DFT results

half-Heusler MgNiBi, P = 3 GPa by PBEsol -> density of states within about 0.2 eV of the Fermi level 0.459 states/eV per atom, mean Fermi velocity 7.090 10⁵ m/s
Zr3Ti3Hg2 (R32) by PBEsol -> density of states within about 0.2 eV of the Fermi level 0.712 states/eV per atom
Si5C3Ge2 (R3m) by PBE -> volume 14 Å³ per atom
TiGeSi (No. 22), uniaxial [100] strain of -1.5% by PBEsol -> density of states within about 0.2 eV of the Fermi level 0.373 states/eV per atom, energy relative to the unstrained cell 3.074 meV/atom, uniaxial stress, positive in tension -3.988 GPa
bismuth trioxide (Bi₂O₃) (No. 43), (010) biaxial strain, ε = -1% by PBE -> calculated smallest direct gap 1.922 eV [observed: unstrained Bi2O3 (β, tetragonal, P-421c): band gap = 2.58 eV]
ZrTiSn₂S₈ (No. 10) by PBE+D3(BJ) -> mean distance from the S site to its 3 nearest neighbours 2.543 Å
Ba₂ScTaO₆ (No. 25), under uniaxial strain of +3% in the [100] direction, other dimensions fixed by B3LYP -> calculated band gap 3.0 eV [observed: unstrained Ba2ScTaO6 (Fm-3m): band gap = 4.66 eV (powder, diffuse reflectance)]
RbLaS2 (R-3m), -1.6% uniaxial strain along [0001] by PBEsol -> volume 29 Å³ per atom [observed: unstrained RbLaS2 (R-3m): volume = 30.54 Å³/atom (293 K, diffraction)]
GaAl3N4 (P-43m) by revPBE -> calculated smallest direct gap 3.470 eV [observed: Al0.75Ga0.25N (alloy, wurtzite, P63mc): band gap = 5.25 eV (film, 300 K, deep-UV photoluminescence)]
NbTi₃O₈ (No. 12), (001) biaxial strain, ε = +0.75% by PBE -> longest distance from Nb to its first shell of neighbours 2.022 Å, strain normal to the (001) plane -0.910 %
CSi₃ (No. 5) by PBE -> density of states within about 0.2 eV of the Fermi level 0.259 states/eV per atom
rutile NiF2 (P42/mnm), +3% biaxial strain in the (001) plane by PBEsol (remark: doubtful) -> lattice constant a 4.703 Å, lattice constant c 2.965 Å, density 4.897 g/cm³, mean distance to the nearest neighbour 1.983 Å, shortest distance from Ni to its first shell of neighbours 1.983 Å, longest distance from Ni to its first shell of neighbours 2.009 Å [observed: unstrained NiF2 (tetragonal, P42/mnm): a = 4.651, c = 3.084 Å, density = 4.7 g/cm³]
Nb₂Cd₃As₄ (No. 215) by MS2 -> density of states within about 0.2 eV of the Fermi level 0.685 states/eV per atom
zincblende cadmium(II) selenide (No. 216) by PBE -> shear modulus (Hill average) 14.98 GPa, Young's modulus (Hill average) 40.44 GPa, elastic constant C11 56.43 GPa, elastic constant C12 39.03 GPa, elastic constant C44 21.56 GPa [observed: CdSe (F-43m): Young's modulus = 53 GPa (film, on GaSb (211)B substrate, nanoindentation); CdSe (P63mc): shear modulus = 15.3 GPa]
cubic tricesium hexafluoroaluminate by PBE -> calculated band gap 6.7 eV
BiVTe4 (P-6m2) by PBE -> net moment 0.1 μB per atom